Computed values

Cs2AgBi (Cmcm), (100) surface / r²SCAN+rVV10 / ionization potential: 1.83 eV
Ba₃FeTiN₄ (P4̄2m) / r²SCAN / calculated density: 4.67 g/cm3 / decomposition energy (negative if stable): 287 meV atom⁻¹ / cohesive energy E_c: 4.62 eV per atom / N(E_F): 0.14 per eV per atom
MnHf₂TaN₅ (P1̄) / r²SCAN / average volume per atom: 12.6 A^3/atom
Sc₂O₂Se (P3̄m1) / r²SCAN+rVV10 / ΔE_f: -3.27 eV per atom
CoRhZrTe₆ (P3̄1m) / r²SCAN+rVV10 / ΔE_f: -0.54 eV per atom
Sr₂LaO₃ (R3̄m) / r²SCAN / ΔE_f: -2.95 eV per atom
InGaS₃ (Cc) / HSE06 / calculated smallest valence-to-conduction band separation at the same k-point: 2.38 eV [expt.: InGaS3 (P61): band gap = 2.73 eV (imaging spectroscopic ellipsometry)]
Sb2SiS5 (C2/c) / r²SCAN+rVV10 / calculated density: 3.56 g/cm3 / decomposition energy (negative if stable): 64 meV atom⁻¹ / cohesive energy E_c: 3.64 eV per atom